RbTiO2F in P4/mmm by r2SCAN+rVV10 → mean atomic volume 12.7 A^3/atom
Ba3As2S8 in C2/c by r²SCAN → mean atomic volume 27.6 A^3/atom
Sr2AlOsO6 in Fm-3m by r²SCAN → mean atomic volume 11.5 A^3/atom
Cs3AcV2O8 in P-3m1 by r²SCAN → mean atomic volume 20.8 A^3/atom
Na2BaMn(PO4)2 in P-3m1 by r2SCAN+U → mean atomic volume 12.8 A^3/atom
Cs3CuF5 in C2/c by r²SCAN → mean atomic volume 22.6 A^3/atom
K2CoO2 in P212121 by r²SCAN → mean atomic volume 17.9 A^3/atom
ordered Rb0.5Na0.5BF4 in P-3 by r²SCAN → mean atomic volume 14.8 A^3/atom
cubic perovskite BaSiO3 in Pm-3m by r²SCAN → mean atomic volume 10.9 A^3/atom
Ge-II by r2SCANh → mean atomic volume 18.5 A^3/atom; vs expt.: Ge (Fd-3m): volume = 22.64 Å³/atom (298 K, diffraction)
CdGeI4 in C2/m by r2SCAN+D4 → mean atomic volume 36.5 A^3/atom
KLiSe in P4/nmm by GGA-PBE → mean atomic volume 24.9 A^3/atom; vs expt.: volume = 24.62 Å³/atom (diffraction)
KAlTe2 in I4/mcm by GGA-PBE → mean atomic volume 33.6 A^3/atom
Os2Si in I4/mmm by GGA-PBE → mean atomic volume 13.4 A^3/atom
LaScSe3 in Pnma by r2SCANh → mean atomic volume 25.9 A^3/atom
CaZnOTe in P63mc by HSE → mean atomic volume 21.6 A^3/atom